Simulation summary

Stillinger-Weber (force field) gives Zn2Hg2S3Se (P3m1) an incompressibility of 77 GPa. GLLB-SC predicts that HgMg3S2Se2 (Cm) (cell parameters taken from Cd3HgS2Se2) (remark: doubtful) has a hole conductivity effective mass (directional harmonic mean) of 0.855 m_e. DFT-PBEsol predicts that YGaN2 (P3m1) (+2.4% biaxial strain in the (0001) plane) has a lattice strain perpendicular to the (0001) planes of -3.039 %. Measurements on unstrained Cu3Pd (L1_2, Pm-3m) find a = 3.722 Å. DFT-r2SCAN gives L12 Cu3Pd (+1% isotropic strain within the (111) plane) an a of 3.688 Å, a density of 9.837 g/cm^3, an average distance from each atom to its closest neighbor of 2.592 Å, a minimum first-shell coordination distance d_min of Cu of 2.592 Å, a distance from Cu to its farthest first-shell neighbor of 2.623 Å and a lattice strain perpendicular to the (111) planes of -0.798 %. PBE+D3(BJ) predicts that SiS2-type beryllium bromide (+3% strain applied along the [001] axis) has a strain energy of 3.343 meV/atom and an applied uniaxial stress (σ > 0 for tension) of 1.452 GPa. DFT-PBE predicts that AlGaMn4C4 (C2/m) (remark: not the ground state) has a volume of 10.5 Å^3/atom. DFT-PBEsol predicts that ordered Mg0.5Zn0.5O (R3m) (-2.25% biaxial strain parallel to (10-10), zero out-of-plane strain) (remark: doubtful) has a hole conductivity effective mass (directional harmonic mean) of 0.739 m_e. rev-vdW-DF2 gives Sn3SO6 (Cmcm) (on the lattice of Pb3SO6) (remark: doubtful) a hole conductivity effective mass (directional harmonic mean) of 4.159 m_e. PET-OMAD-S (machine-learned potential) predicts that GaSb (gallium antimonide) (pressure: 3 GPa) has a volume of 27.0 Å^3/atom. DFT-PBE predicts that HgCd3Se2Te2 (Pmm2) has a volume of 33.2 Å^3/atom. DFT-PBE gives YPdGa2 (Cmmm) an electronic density of states near the Fermi level (within about 0.2 eV) of 0.521 states/eV per atom. HSE06@PBE predicts that LaHf2TaO8 (I-4) has a calculated smallest valence-to-conduction band gap at the same k-point of 5.880 eV. In the lab, Cs2AgBiBr6 (Fm-3m) shows a smallest direct gap of 2.5 eV (film, optical absorption). DFT-HSE06 gives elpasolite cesium silver bismuth bromide (-2.4% biaxial strain parallel to (001), zero out-of-plane strain) a calculated smallest valence-to-conduction band gap at the same k-point of 3.271 eV. PW91 gives FeMn3La4Si4 (Pmm2) (+3% isotropic strain within the (001) plane) a net spin moment of 0.36 μ_B/atom. r2SCANh gives InRbCs2F6 (Fm-3m) (under uniaxial strain of -4.5% in the [111] direction, other dimensions fixed) a calculated electronic band gap of 7.45 eV. PET-OMAD-S (machine-learned potential) gives SnIn3 (Cmmm) (-0.75% isotropic strain within the (010) plane) (remark: doubtful: it relaxed to a cell whose proportions differ from the given one's by over 8%) a min. optical phonon freq. at Γ (imag. as negative) of 20.28 1/cm. B3LYP predicts that ordered In0.5Al0.5Sb (P-4m2) (+2% biaxial strain parallel to (110), zero out-of-plane strain) has a calculated electronic band gap of 1.26 eV. DFT-PBEsol predicts that AlAuCu2 (Fm-3m) has a min. optical phonon freq. at Γ (imag. as negative) of 154.1 1/cm. PBE+D3(BJ) gives WMoS2Se2 (P-6m2) (+3% biaxial strain in the (0001) plane) a strain energy of 24.83 meV/atom and a mean in-plane stress σ∥ (positive = tensile) of 6.948 GPa. DFT (LDA) gives YNi2B2C (yttrium nickel borocarbide) (I4/mmm) (+3% isotropic strain within the (110) plane) an electronic density of states near the Fermi level (within about 0.2 eV) of 0.490 states/eV per atom. HSEsol gives ordered Hf0.5Zr0.5Se2 (I-4m2) (under uniaxial strain of +3% in the [001] direction, other dimensions fixed) (remark: doubtful: the step to a band edge, which was taken from another method's bands, may not hold here) a calculated smallest valence-to-conduction band gap at the same k-point of 0.818 eV. DFT-PBEsol predicts that MoZrN2 (P-3m1) (+1% strain applied along the [0001] axis) has a volume of 10.9 Å^3/atom. PBE+D3(BJ) gives ordered MoS1.25Se0.75 (Pm) (-2.4% isotropic strain within the (001) plane) a volume of 17.6 Å^3/atom. DFT-PBE predicts that B2 CoTi (Pm-3m) (remark: doubtful; without LO-TO splitting) has a top zone-centre optical mode of 218 1/cm. MACE-MPA-0 (machine-learned potential) predicts that TiVO4 (P21/m) (remark: without LO-TO splitting) has a top zone-centre optical mode of 945 1/cm. DFT-PBEsol predicts that Sc2YN3 (Immm) (-0.5% strain applied along the [100] axis) has a strain energy of 0.390 meV/atom and an applied uniaxial stress (σ > 0 for tension) of -1.824 GPa. When Cs2PtCl6 (Fm-3m) is measured, the refractive index is 1.757 (on a powder). DFT-PBE predicts that Cs2PtCl6 (cesium hexachloroplatinate) (Fm-3m) has a min. optical phonon freq. at Γ (imag. as negative) of 42.34 1/cm, an average ε∞ of 2.920, a direction-averaged n(0) of 1.709 and a birefringence Δn (ne − no) of 0.000. DFT-PBEsol gives a sheet of In2Sb2Se3Te3 (on the lattice of Bi2Sb2Se3Te3) an average distance from each atom to its closest neighbor of 2.850 Å, a z_max − z_min of the atomic positions of 6.771 Å and an In-site bond length averaged over the 6 nearest neighbours of 2.901 Å. HSE06@PBE predicts that SnMg2GeN4 (Pc) (+2% strain applied along the [001] axis) has a calculated electronic band gap of 2.94 eV. DFT (LDA) gives CdPbTe2 (R-3m) a formation energy per atom of -0.30 eV per atom. optB88-vdW predicts that TaSi2C3 (P3m1) (-0.8% isotropic strain within the (0001) plane) has an electronic density of states near the Fermi level (within about 0.4 eV) of 0.211 states/eV per atom. PET-OMat-S (machine-learned potential) gives GeScBiTe4 (Cmme) a volume of 32.1 Å^3/atom.